Within DFT-r2SCAN, SrLaNaSTe₂ (Cmcm) is found to have an atomic volume of 31.2 Å³/atom.
La2Ni4GeSb3 (P-4m2) was studied in DFT (LDA) (remark: doubtful: it includes the strain energy of another functional's geometry), where its ΔEf equals -0.73 eV atom⁻¹.
Within DFT-r2SCAN, Cd3HgS4 (Amm2) is found to have an atomic volume of 26.9 Å³/atom.
Within DFT-HSE06, Ca₄Zr₃O₁₀ (I4/mmm) is found to have a computed bandgap energy of 4.72 eV.
Fe (Fm-3m) was studied in EAM (force field), where its atomic volume equals 12.2 Å³/atom. Experiment gives it a volume of 11.58 Å³/atom (diffraction).
InSbSe2Te (P3m1) was studied in rev-vdW-DF2, where its B0 equals 33 GPa.
In4PAsSb2 (Aem2) (at 1.5 GPa) was studied in GAM, where its atomic volume equals 32.0 Å³/atom.
HfPd₈ (I4/mmm) was studied in WC, where its electronic DOS in a window of about ±0.2 eV centered on the Fermi energy equals 0.935 states/eV per atom.
Within DFT-PBEsol, TaCo₅ (C2/m) is found to have a magnetic moment of 0.83 μB per atom.
Within DFT-HSE06, ordered Cd₀.₄Hg₀.₆Se₀.₄Te₀.₂S₀.₄ (Pm) (under an applied pressure of 1.5 GPa) is found to have a computed bandgap energy of 0.30 eV.
L10 CoPt was studied in PBEsol+SOC, where its magnetic moment equals 1.08 μB per atom. In experiments on it, the net moment is 1.2 μB/atom.
HfPtCuIn (F-43m) was studied in SevenNet-0 (machine-learned potential) (remark: without LO-TO splitting), where its ω_max(Γ) equals 138 cm^-1.